Crystal, Symmetry, System, measured, Theory, Remark, Result
triclinic AgHg₂I₅, P1, -, -, AM05+U, -, electron effective mass 0.37 mₑ
tetragonal ordered In₀.₄Ga₀.₆N, I4̄m2, at a pressure of 2 GPa, "In0.4Ga0.6N (alloy, P63mc): band gap 2.05 eV (film, optical transmission)", r2SCAN50+SOC, -, theoretical band-gap energy 4.48 eV
tetragonal ordered In₀.₂Al₀.₈Sb, I4̄m2, ε_biax = -2.4% in the (001) plane, -, r2SCAN+D3(BJ)-ATM, -, lowest zone-centre optic mode frequency (negative when imaginary) 40.39 cm-1; mean high-frequency relative permittivity 10.71; orientationally averaged refractive index in the long-wavelength limit 3.272
rutile titanium dioxide, P4₂/mnm, -, volume 10.39 Å³/atom (diffraction), r2SCAN+D3(BJ), -, volume per atom 10.3 Å^3/atom
trigonal CaSc₂Te₃, P3̄m1, -, -, DFT-HSE06, -, volume per atom 27.2 Å^3/atom
monoclinic In₄NSbPAs, Cm, +1.5% axial strain in the [010] direction, -, optB88-vdW, -, volume per atom 26.7 Å^3/atom
diamond (carbon), -, applied [001]–[110] shear of +1.12%, "unstrained C (cubic, Fd-3m): static permittivity 5.7", N12, -, ε_s 6.5
tetragonal AgSn₄, I4/mmm, -, -, DFT-r2SCAN, doubtful, electronic DOS in a window of about ±0.2 eV centered on the Fermi energy 0.444 states/eV per atom
orthorhombic Ta₂O₅ (tantalum pentoxide), Cmmm, -, Ta2O5 (Pmmm): volume 12.73 Å³/atom (diffraction), optPBE-vdW, -, volume per atom 14.2 Å^3/atom
FeRh2In, Fm-3m, -, -, DFT-r2SCAN, -, unit-cell edge length a 6.206 Å; mass per unit volume 10.46 g/cc; avg. NN distance r_NN 2.687 Å
monoclinic CsCu₃S₂, C2/m, in the TlCu₃S₂ lattice, -, PET-OMat-S (machine-learned potential), without LO-TO splitting, highest optical phonon frequency at Γ 323 cm-1
tetragonal Ba₃In₂O₆, I4/mmm, applied [110]–[001] shear of +3%, -, DFT-HSE06, without LO-TO splitting, highest optical phonon frequency at Γ 577 cm-1
monoclinic BaIn₂O₄, P2₁/m, -, -, DFT-HSE06, -, electron effective mass 0.33 mₑ
trigonal ZrSnSe₂Te₂, P3m1, -, -, DFT (LDA), -, ΔE_f -0.64 eV per atom
rhombohedral ordered Ga₀.₅Al₀.₅P₀.₂₅Sb₀.₇₅, R3m, -, -, DFT-r2SCAN, -, ΔE_f -0.27 eV per atom
trigonal GaAl₅As₅Sb, P3m1, -, -, DFT (LDA), doubtful: the gap is so narrow that the bands may be inverted, electron effective mass 0.09 mₑ
chalcopyrite copper gallium telluride, -, -, formation enthalpy -168.2 kJ/mol, DFT-r2SCAN, -, ΔE_f -0.35 eV per atom
tetragonal RuRh₂Al₃, P4/mmm, -, -, PET-OMAD-S (machine-learned potential), -, K_0 194 GPa
Ti2VSi3, Amm2, at 12 GPa, -, optB86b-vdW, -, volume per atom 13.0 Å^3/atom
orthorhombic ordered Cs₀.₅Rb₀.₅Na₂CuS₂, Cmmm, -, -, optB86b-vdW, doubtful: the cell and its end members may not have kept one structure, excess enthalpy over a mechanical mixture of I4/mmm CsNa₂CuS₂ and I4/mmm RbNa₂CuS₂ 0.829 meV/atom
15R-silicon carbide, R3m, ε_biax = -0.8% in the (112̄0) plane, "unstrained SiC (15R, R3m): highest zone-centre phonon 965 cm⁻¹ (Raman)", DFT-PBEsol, without LO-TO splitting, highest optical phonon frequency at Γ 940 cm-1
rhombohedral KMgZnBO₃Br₂, R3, -, -, DFT-r2SCAN, -, volume per atom 22.8 Å^3/atom
monoclinic AlInGaBAs₄, Pm, at a pressure of 3 GPa, -, PET-OMat-S (machine-learned potential), without LO-TO splitting, highest optical phonon frequency at Γ 570 cm-1
cubic ordered Ba₀.₂₅Sr₀.₇₅Mg, Im3̄m, -, -, DFT-HSE06, -, electronic DOS in a window of about ±0.4 eV centered on the Fermi energy 0.805 states/eV per atom; Hill shear modulus 13.65 GPa; Hill-averaged Young's modulus 32.94 GPa; largest normal-mode wavenumber at the simulation cell's Brillouin-zone center 166.2 cm-1; excess enthalpy over a mechanical mixture of Pmma BaMg and Pmma SrMg 9.571 meV/atom; Poisson's ratio from the Hill-averaged bulk and shear moduli 0.206